Computed values

Compound  Symmetry  Functional  MLFF Reuss bound on the bulk modulus at T = 300 K [GPa]  expt.
Cd₂Mn₃O₈  C2/m  a learned potential, Reuss's bound at 300 K, on a structure that the potential relaxed and DFT didn't  152.7  -
Ca₄MnTiO₈  P-1  a learned potential, Reuss's bound at 300 K, on a structure that the potential relaxed and DFT didn't  147.9  -
yttrium orthoaluminate  Pnma  a learned potential, Reuss's bound at 300 K, on a structure that the potential relaxed and DFT didn't  206.2  bulk modulus = 204 GPa (room-temperature measured value quoted from Poirier)
Cu3SiS4  I-42m  a learned potential, Reuss's bound at 300 K, on a structure that the potential relaxed and DFT didn't  85.9  -
lanthanum scandate  Pnma  a learned potential, Reuss's bound at 300 K, on a structure that the potential relaxed and DFT didn't  166.6  -
GaHf₃N₂  P6₃/mmc  a learned potential, Reuss's bound at 300 K, on a structure that the potential relaxed and DFT didn't  192.3  -
CrGeO4  I41md  a learned potential, Reuss's bound at 300 K, on a structure that the potential relaxed and DFT didn't  255.7  -
Hf₄Al₃  P6/mmm  a learned potential, Reuss's bound at 300 K, on a structure that the potential relaxed and DFT didn't  119.4  -
niobium monoxide  Pm-3m  a learned potential, Reuss's bound at 300 K, on a structure that the potential relaxed and DFT didn't  261.0  -
ScTi₄Se₈  C2  a learned potential, Reuss's bound at 300 K, on a structure that the potential relaxed and DFT didn't  56.2  -
orthorhombic calcium hafnate  -  a learned potential, Reuss's bound at 300 K, on a structure that the potential relaxed and DFT didn't  165.8  -
HfZr₄C₄  I4/m  a learned potential, Reuss's bound at 300 K, on a structure that the potential relaxed and DFT didn't  192.3  -
LiScSiO4  Pnma  a learned potential, Reuss's bound at 300 K, on a structure that the potential relaxed and DFT didn't  112.0  bulk modulus = 118 GPa (olivine, single crystal, 300 K, isothermal, K' fixed at 4, high-pressure X-ray diffraction)
Zr₄AlN₂  Cmcm  a learned potential, Reuss's bound at 300 K, on a structure that the potential relaxed and DFT didn't  167.1  -
Ni₂Mn₃O₈  C2/m  a learned potential, Reuss's bound at 300 K, on a structure that the potential relaxed and DFT didn't  138.4  -